Calculated properties

Task: estimate the r2SCAN result for zinc-blende AlSb.
Answer: mean electron effective mass 0.31 electron masses
Experiment gives it an electron mass of 0.39 m_e (300 K).

Task: estimate the PBEsol result for GeSiN2O [Cm] (+1.2% uniaxial strain along [001]).
Answer: volume 12.9 Å³ per atom

Task: estimate the PBE+D3(BJ) result for Ta$_3$VTe$_8$ [P3m1, trigonal].
Answer: net magnetic moment 0.06 μB per atom

Q: What does PBE+D3(BJ) give for Ti$_2$SiTe$_6$ [C2/m, monoclinic] (+1% equibiaxial strain in (001))?
A: The volume is 25.9 Å³ per atom.

Q: What does PBEsol give for CoNi3Ge4 [R3]?
A: The formation energy is -0.24 eV per atom.

Q: What does PBE+U give for Sr$_2$CoAlO$_5$ [Ima2, orthorhombic]?
A: The formation energy is -2.76 eV per atom.

Task: estimate the WC result for Te [Pm-3m, cubic].
Answer: density of states within about 0.4 eV of the Fermi level 0.561 states/eV per atom

Task: estimate the PBEsol result for Zr$_2$Ta$_3$C$_5$ [C2/m, monoclinic].
Answer: formation energy -0.80 eV per atom

Task: estimate the rev-vdW-DF2 result for Sn2Ge2SSe3 [Pm] (+3.6% shear strain between [010] and [001]).
Answer: hole mass (harmonic mean over directions) 0.361 m_e, energy relative to the unstrained cell 1.217 meV/atom and shear stress 0.441 GPa

Q: What does PBE give for PtAl3 [C2/m]?
A: The volume is 15.6 Å³ per atom.

Q: What does LDA give for ZrSi [Cmmm, orthorhombic] (in the TiSi lattice)?
A: The density of states within about 0.2 eV of the Fermi level is 0.328 states/eV per atom, the mean Fermi velocity is 7.952 10⁵ m/s, the shear modulus (Hill average) is 110.9 GPa, the Young's modulus (Hill average) is 295.0 GPa, the Poisson's ratio (Hill average) is 0.330 and the longitudinal speed of sound in a polycrystal is 7.801 km/s.

Q: What does GLLB-SC give for AlBN$_2$ [Pmm2, orthorhombic]?
A: The mean electron effective mass is 0.50 electron masses.

Task: estimate the SevenNet-l3i5 (machine-learned potential) result for ordered Ge$_{0.25}$Si$_{0.75}$ [Fmm2, orthorhombic].
Answer: volume 22.3 Å³ per atom

Task: estimate the r2SCAN result for Al$_3$PAs$_2$ [Imm2, orthorhombic] (under uniaxial strain of -1.5% in the [010] direction, other dimensions fixed) (remark: doubtful).
Answer: mean electron effective mass 0.31 electron masses

Q: What does PBE give for PtGe [P213]?
A: The volume is 16.8 Å³ per atom.
Experimentally, PtGe (Pnma) has a volume of 16.14 Å³/atom (diffraction).

Task: estimate the MACE-MPA-0 (machine-learned potential) result for Cd$_2$SnSe$_2$Te [I4/mmm, tetragonal].
Answer: formation energy -0.38 eV per atom

Q: What does SCAN give for ordered SrHf$_{0.5}$Ti$_{0.5}$O$_3$ [Pmm2, orthorhombic]?
A: The mean electron effective mass is 1.56 electron masses.

Task: estimate the rVV10 result for rock-salt BiSe (remark: doubtful: it includes the strain energy of another functional's geometry).
Answer: energy relative to the P-3m1 structure 150.1 meV/atom

Task: estimate the PBEsol result for PbGa$_2$Te$_4$ [I-4m2, tetragonal] (remark: without LO-TO splitting).
Answer: highest zone-center phonon frequency 219 cm⁻¹

Q: What does HSE06@PBE give for BaSeO [Cc, monoclinic]?
A: The calculated band gap is 2.70 eV.

Task: estimate the WC result for PtPd$_2$ [I4/mmm, tetragonal].
Answer: density of states within about 0.2 eV of the Fermi level 2.074 states/eV per atom and mean Fermi velocity 2.849 10⁵ m/s

Task: estimate the vdW-DF2 result for MnBr$_2$ [P-3m1, trigonal] (remark: not the ground state).
Answer: calculated band gap 1.72 eV
Experimentally, MnBr2 (P-3m1) has a band gap of 5.1 eV (film, 2 layers, 1.7 K, scanning tunnelling spectroscopy).

Q: What does HSE06@PBE give for CaHBO$_3$ [P2$_1$/c, monoclinic] (-1% equibiaxial strain in (001))?
A: The calculated smallest direct gap is 6.716 eV.

Q: What does BLYP give for purple plague (AuAl$_2$) [Fm-3m, cubic] (remark: without LO-TO splitting)?
A: The highest zone-center phonon frequency is 223 cm⁻¹.